Calculated properties

## α-quartz GeO2 (space group P3221)
PW91 results
theoretical energy band gap: 3.1 eV
measured: band gap 6.6 eV (hexagonal, quartz type)

## Hf$_2$TiS$_3$Se$_3$ (space group P3m1), -1.2% biaxial strain in the (0001) plane
r²SCAN0 results
remark: doubtful: the step to a band edge, which was taken from another method's bands, may not hold here
theoretical energy band gap: 1.4 eV

## SnZnSSe, atomically thin sheet, on the lattice of SnCdSSe
HSE06 results
theoretical energy band gap: 1.1 eV

## ordered GaTe$_{0.5}$Se$_{0.5}$ (space group P$\bar{6}$m2), at 3 GPa
GW (G₀W₀@PBE) results
remark: doubtful: the step to a band edge, which was taken from another method's bands, may not hold here
theoretical energy band gap: 0.6 eV
measured: GaTe0.5Se0.5 (alloy, monoclinic, C2/m): band gap 1.8 eV (nanostructure, photoluminescence)

## ordered Sc$_{0.75}$Al$_{0.25}$N (space group C2/m), -2.4% biaxial strain in the (001) plane
GW (G₀W₀@PBE) results
theoretical energy band gap: 1.2 eV

## ordered Zr$_{0.5}$Hf$_{0.5}$C (space group Pmmn), on the lattice of ZrTiC2
r2SCAN results
theoretical energy band gap: 0.0 eV

## NiZnInBi (space group P3m1), +0.5% biaxial strain in the (0001) plane
SCAN results
theoretical energy band gap: 0.0 eV

## TlNaNiF$_4$ (space group I4mm)
LDA+U results
theoretical energy band gap: 2.9 eV